Computed values

compound & symmetry & case & theory & ΔH_f [eV/atom] & expt. \\
\hline
CsClO₄ & F-43m, #216 & - & r2SCAN & -0.7 & CsClO4 (Pnma): formation enthalpy -443 kJ/mol (at 298 K) \\
Sr₃SbBr₃ & Pm-3m, #221 & - & HSEsol & -2.0 & - \\
BiLuCsF₇ & P1, #1 & no spin & r2SCAN & -3.4 & - \\
Al₂Fe₃ & R-3m, #166 & - & r2SCAN & -0.1 & - \\
CsCaBr3 & Cmcm & - & r2SCAN+rVV10 & -2.2 & - \\
FeSr₂SbO₆ & P2₁/c, #14 & - & r2SCAN+U & -2.5 & - \\
LuOI & P4/nmm, #129 & - & vdW-DF-cx & -2.7 & - \\
BiYRb₂S₄ & R-3m, #166 & - & r2SCAN+rVV10 & -1.6 & - \\
Co₂KCs₂O₅ & Cm, #8 & - & r2SCAN+U & -1.4 & - \\
TaI₃Br₂ & P6₃/mmc, #194 & - & optB86b-vdW & -0.6 & - \\
CrKTe₂ & Fd-3m, #227 & - & r2SCAN & -0.7 & - \\
BaHgS2 & Pmc21 & - & PBE & -1.2 & - \\